DFT results

Within PBEsol, SnCuAg2 [P3m1] (pressure: 20 GPa) is found to have a volume of 15.2 Å³ per atom.
Within PET-OMat-S (machine-learned potential), Ag2KBN2 [I4/mmm] is found to have an energy of formation of 0.05 eV per atom.
Within LDA, ordered W0.5Mo0.5STe [Pm] is found to have a volume of 21.7 Å³ per atom.
Within r2SCAN, Al6N5P [P3m1] (on the lattice of Ga6N5P) is found to have a density of states within about 0.4 eV of the Fermi level of 0.040 states/eV per atom.
InScYN3 [P3m1] (-1.5% (0001) biaxial strain) was studied in PBE, where its computed band gap equals 1.07 eV.
Bi4Te2Se [R-3m] was studied in PBE+D3(BJ), where its energy of formation equals -0.22 eV per atom.
Y2GeSiO7 [Cm] was studied in PBE, where its lowest optical phonon at the zone centre (negative if imaginary) equals 92.16 cm⁻¹ and its mean electronic relative permittivity equals 3.345.
Within PBE, h-TiBaO3 (ε_biax = -3% in the (0001) plane, all other strains zero) is found to have a computed smallest direct gap of 1.944 eV. As measured, unstrained TiBaO3 (P4mm) has a smallest direct gap of 3.05 eV (298 K, optical absorption).
Within PBE, VW2S4Se2 [Cm] is found to have a density of states at the Fermi level of 0.426 states/eV per atom.
A 2D form of PtSe2 was studied in PBE+SOC, where its computed band gap equals 1.18 eV.
AlGaInN3 [Cm] (-1.5% (001) biaxial strain) was studied in PBEsol, where its volume equals 12.1 Å³ per atom.
Within PBEsol, ordered Na0.5Li0.5TaO3 [P4/mmm] (remark: doubtful) is found to have a mean electron mass of 0.40 electron masses.
Na2Tl2PBr [P4mm] was studied in PBE, where its computed band gap equals 0.27 eV.
Within PBE, δ-NbN is found to have a density of 8.232 g/cm³, a mean distance to the nearest neighbour of 2.209 Å, a lattice constant a of 4.418 Å and a mean distance from the Nb site to its 6 nearest neighbours of 2.209 Å. As measured, it has a density of 8.4 g/cm³ (NaCl type) and a = 4.42 Å (rock salt).
ordered In0.8Ga0.2Sb0.2As0.8 [I4mm] was studied in LDA (remark: doubtful: it relaxed to a cell whose proportions differ from the given one's by over 8%), where its volume equals 22.5 Å³ per atom.
VTa3O10 [Pm] (keeping the Ta3NbO10 lattice) was studied in PBEsol, where its mean distance to the nearest neighbour equals 1.877 Å and its mean distance from the V site to its 6 nearest neighbours equals 1.955 Å.
ordered WSe0.25Te1.75 [Pm] (under +2.25% shear between [001] and [010]) was studied in PBE+D3(BJ), where its computed band gap equals 0.00 eV.
ordered FeGe0.25Si0.75 [R3] (+3% (0001) biaxial strain) was studied in PET-OMat-S (machine-learned potential), where its volume equals 11.9 Å³ per atom.
Cs2SrV4O12 [P4/mmm] (+1.5% uniaxial strain along [001]) was studied in PBEsol, where its hole mass (harmonic mean over directions) equals 2.903 m_e, its energy relative to the unstrained cell equals 0.670 meV/atom and its uniaxial stress, positive in tension equals 0.905 GPa.
Within PBE, Al4Ga3PAs6 [Cm] is found to have an energy of formation of -0.44 eV per atom.
Within PBEsol, ordered SnS0.5Te0.5 [Pmmn] is found to have a volume of 27.4 Å³ per atom.
TiWC [P3m1] was studied in PET-OMAD-S (machine-learned potential), where its volume equals 12.3 Å³ per atom.
Within GFN1-xTB (tight binding), zinc-blende AlP [F-43m] (+2% biaxial strain in the (111) plane) is found to have a volume of 22.1 Å³ per atom.
Within MACE-MPA-0 (machine-learned potential), ZnO [F-43m] (remark: without LO-TO splitting) is found to have a top optical phonon of 355 cm⁻¹. When ZnO (P63mc) is measured, the highest zone-centre phonon is 551.7 cm⁻¹ (single crystal, 10 K, inelastic neutron scattering).